First-principles data

* B2 GaNi: PBE average volume per atom 12 Å^3/atom [measured: volume 12.09 Å³/atom (diffraction)]
* Al6TiTa (Cmmm): EAM (force field) bulk modulus K 96 GPa